Calculated properties

Formula; Space group; System; Method; Result; experimental value
ThHg2; P63/mmc, No. 194; -1.2% biaxial strain in the (10-10) plane; MACE-MPA-0 (machine-learned potential); lowest optical phonon frequency at Γ (imaginary shown as negative) 43.12 1/cm; -
Rb2PtCl6; Fm-3m, No. 225; on the lattice of K2PtCl6; DFT-PBEsol; "lowest optical phonon frequency at Γ (imaginary shown as negative) 55.11 1/cm; mean electronic dielectric constant ε_∞ 3.556; orientationally averaged refractive index in the long-wavelength limit 1.886; optical anisotropy Δn (n_e − n_o) 0.000"; unstrained Rb2PtCl6 (Fm-3m): refractive index 1.817 (powder, at 589 nm, grain immersion in white light)
NaScZn4P4; P2/m; -; DFT-r2SCAN; lowest optical phonon frequency at Γ (imaginary shown as negative) 83.57 1/cm; -
SrSi2; R-3m, No. 166; -; MACE-MPA-0 (machine-learned potential); lowest optical phonon frequency at Γ (imaginary shown as negative) 91.86 1/cm; -
GeSi3C3Sn; Pm; -; PET-OMat-S (machine-learned potential); lowest optical phonon frequency at Γ (imaginary shown as negative) 96.75 1/cm; -
KCdCO3F; P-6m2, No. 187; -; DFT-r2SCAN; "lowest optical phonon frequency at Γ (imaginary shown as negative) -216.5 1/cm; mean electronic dielectric constant ε_∞ 2.627; orientationally averaged refractive index in the long-wavelength limit 1.621"; -
TaNbP2; Imm2; +1% uniaxial strain along [010]; DFT-PBEsol; lowest optical phonon frequency at Γ (imaginary shown as negative) 159.4 1/cm; -
Sc2O3; R-3; -; DFT-PBEsol; "lowest optical phonon frequency at Γ (imaginary shown as negative) 191.9 1/cm; mean electronic dielectric constant ε_∞ 4.587; orientationally averaged refractive index in the long-wavelength limit 2.142; optical anisotropy Δn (n_e − n_o) -0.144"; Sc2O3 (Ia-3): electronic permittivity 4 (from n squared), refractive index 1.88 (at 550 nm)
CaMgH4; P21/m, No. 11; -0.75% biaxial strain in the (010) plane; PET-OMat-S (machine-learned potential); lowest optical phonon frequency at Γ (imaginary shown as negative) 98.09 1/cm; -
AlGa3P4; P-43m; +1.5% biaxial strain in the (001) plane; PET-OMAD-S (machine-learned potential); lowest optical phonon frequency at Γ (imaginary shown as negative) 92.50 1/cm; -
PdAs2; I4/mmm; +2.4% biaxial strain in the (001) plane, other dimensions held; vdW-DF-cx; lowest optical phonon frequency at Γ (imaginary shown as negative) -46.47 1/cm; -
PbGeO4; Cmmm; -; DFT (LDA); lowest optical phonon frequency at Γ (imaginary shown as negative) 44.68 1/cm; -